First-principles data

Co1 Ge2 Pd1 in Pmn21, (100) face, 10.2 Å film by revPBE (remark: doubtful: it includes the strain energy of another functional's geometry) => surface energy per unit area 1.21 J/m2
Hf1 S1 Se3 Sn1 in P3m1, substitutional As impurity at the Se site (As_Se) (site 1 of 3), 1 in 12 by LAK (remark: doubtful) => net spin magnetisation per cell 0.437 μ_B, max. atomic spin moment ms 0.097 μ_B
In2 S1 Se1 in P-3m1 by r2SCAN+D4 => direction-averaged hole mass mh (harmonic mean) 0.251 m₀
PbSnSSe in R3m, Li substituting for Sn, 14.3% Li by PBE => calculated electronic gap between occupied and empty levels 0.000 eV
Ni1 Pt1 Si2 in P4mm, (110) face, 9.2 Å film by PBE => work function φ 4.75 eV
Au in Fm-3m by SevenNet-0 (machine-learned potential) => average volume per atom 18.1 A^3/atom; vs measured: volume 16.88 Å³/atom (293 K, diffraction)
Cr2 Hf3 N8 Ti3 in Immm by r²SCAN => density 9.016 g/cm³, mean NN distance 2.120 angstrom, lattice parameter along the a axis 4.363 angstrom, b-axis lattice constant 4.366 angstrom, cell parameter along the c axis 17.31 angstrom, mean bond length at the Ti site for 6-fold coordination 2.176 angstrom
brucite MgH2O2 in P-3m1, freestanding sheet, 1 layer by PBE+D3(BJ) => average electron effective mass 0.75 m₀
C1 Hf1 N1 W1 in P3m1, (11-20) face, 4.5 Å film by PBEsol => electronic DOS in a window of about ±0.2 eV centered on the Fermi energy 0.802 states/eV per atom
Ge1 O4 Si1 in Pmmm, substitutional Fe impurity at the Ge site (Fe_Ge) (site 1 of 2), 25% Fe by RPBE => net spin magnetisation per cell 2 μ_B, max. atomic spin moment ms 1.598 μ_B
Al1 La1 O3 in I4/mcm, neutral O vacancy (V_O) (site 1 of 2), 40-atom cell, from the pure elements by SevenNet-0 (machine-learned potential) => defect formation energy 7.09 eV
Se1 Te1 Zn2 in P3m1, neutral Se-on-Zn antisite (Se_Zn) (next to 1 Se and 3 Te), 36-atom cell, from the pure elements by LDA (remark: doubtful: it includes the strain energy of another functional's geometry) => defect formation energy 2.26 eV
Cu1 Ni2 Zn1 in Fm-3m, (110) face, 8.1 Å film by PBEsol (remark: doubtful: it includes the strain energy of another functional's geometry) => surface energy per unit area 1.99 J/m2
Cr1 Mo3 N4 in P-6m2, (11-20) face, 5.6 Å film by MACE-MPA-0 (machine-learned potential) => surface energy per unit area 1.88 J/m2
C2 Nb1 Ta1 in P-6, substitutional N impurity at the C site (N_C) (next to 3 Nb and 2 Ta), 16.7% N by PBEsol (remark: doubtful: the cell's symmetry or starting geometry may have kept it from a lower structure) => electronic DOS in a window of about ±0.4 eV centered on the Fermi energy 0.503 states/eV per atom
K3NbSe4 in R3c by PET-OMat-S (machine-learned potential) => average volume per atom 34.0 A^3/atom
C1 Mn7 N1 V1 in P4/mmm by LDA (remark: doubtful) => formation energy from the elements -0.17 eV atom⁻¹
Sb4 Se3 Te3 in C2/m by r²SCAN => calculated electronic gap between occupied and empty levels 0.170 eV
Au1 Sn2 in Pbca by PBE (remark: doubtful: the average over energy may be far from the value at the Fermi level itself, and can even change the other way) => electronic DOS in a window of about ±0.4 eV centered on the Fermi energy 0.333 states/eV per atom
Ge3 Si1 in Imm2, (010) face, 19.6 Å film, hydrogen-capped by r2SCAN+D3(BJ) => calculated energy gap 0.59 eV
MoO3-II in P21/m, substitutional H impurity at the O site (H_O) (site 2 of 3), 1 in 24 by rVV10 (remark: doubtful: the moment doesn't fit the electron count, so bands are partly filled on this k-mesh) => net spin magnetisation per cell 0.556 μ_B, max. atomic spin moment ms 0.064 μ_B
Li2 N2 Sn1 in P-3m1, (11-20) face, 6.5 Å film by PBEsol => surface energy per unit area 1.48 J/m2
VB2 in Cmmm by PET-OMAD-S (machine-learned potential) => average volume per atom 7.7 A^3/atom; vs measured: VB2 (P6/mmm): volume 7.82 Å³/atom (diffraction)
Mg1 S1 Se1 Sn1 in R3m, (11-20) face, 7.8 Å film by HSEsol => calculated energy gap 1.90 eV